DFT results

As₂Se₃ (P-3m1, trigonal), +2.4% equibiaxial strain in (0001), other strain components zero by r²SCAN+D3(BJ) (remark: without LO-TO splitting) → highest optical phonon frequency at Γ 246 1/cm
MgO₄Sr₃ (Cmmm, orthorhombic) by r2SCAN → density ρ 4.760 g/cm³, mean nearest-neighbour distance 2.402 Å, unit-cell edge length a 7.028 Å, unit-cell edge length b 9.863 Å, lattice parameter c 3.534 Å, mean Sr–neighbor distance (6 nearest neighbors) 2.523 Å
BaRb₂Sb₂Sr (P-4m2, tetragonal) by PBEsol → C13 12.45 GPa, C33 35.92 GPa, C44 6.88 GPa, polycrystalline Poisson's ratio ν (Hill average) 0.315, vL (polycrystal) 2.862 km s⁻¹, polycrystalline shear wave velocity 1.487 km s⁻¹
C₂Mg (P4₂/mnm, tetragonal) by r2SCAN → unit-cell edge length a 3.936 Å, lattice parameter c 4.935 Å, density ρ 2.099 g/cm³, mean nearest-neighbour distance 1.550 Å, min. C–1NN distance 1.245 Å, longest C–X distance (X = first-shell neighbor) 1.245 Å; vs lab value: a = 3.934, c = 5.021 Å (powder, diffraction), density 2.1 g/cm³ (tetragonal)
AlInSi2S6 (Cm) by HISS → calculated direct gap Eg,dir 2.868 eV
NOSe₂ (P-1, triclinic), at 2 GPa by r²SCAN+D3(BJ) → calculated direct gap Eg,dir 1.250 eV
CrZrCN (R3m) by rVV10 (remark: not the ground state) → magnetic moment per atom 0.60 μ_B/atom
Si₂TiZr (P2₁/m, monoclinic) by LDA → electronic density of states near the Fermi level (within about 0.2 eV) 0.314 states/eV per atom
Sc2InAlN4 (R-3m), -0.75% biaxial strain in the (0001) plane by r2SCAN → minimum optical phonon frequency ω_min at the Γ point (imaginary modes negative) 123.2 1/cm, κl,avg (300 K) 10.72 W/m·K, lattice thermal conductivity κ⊥ (normal to c) at room temperature 12.62 W/m·K, lattice contribution to the c-axis thermal conductivity at room temperature 6.927 W/m·K, orientation-averaged phonon thermal conductivity at room temperature for isotopically pure material 10.73 W/m·K
S₂V (P6₃/mmc, hexagonal) by HSE06+D3(BJ) → maximum atom-resolved spin moment 1.105 Bohr magnetons
AgNi (R-3m, rhombohedral) by PBEsol → minimum optical phonon frequency ω_min at the Γ point (imaginary modes negative) 61.28 1/cm
AlNb2Mo3 (Cmmm) by r2SCAN → average volume per atom 16.2 Å³/atom
B₂O₆PbSi (R-3, rhombohedral) by r2SCAN → ΔHf -2.42 eV per atom
Br₂Ca (R-3m, rhombohedral) by r²SCAN+D3(BJ) → average volume per atom 32.4 Å³/atom; vs lab value: Br2Ca (Pnnm): volume 32.74 Å³/atom (diffraction)
HMo₂ (I4₁/amd, tetragonal) by PBEsol (remark: without LO-TO splitting) → highest optical phonon frequency at Γ 1188 1/cm
Zr2MoIn (P4/mmm) by PET-OMat-S (machine-learned potential) → ΔHf -0.23 eV per atom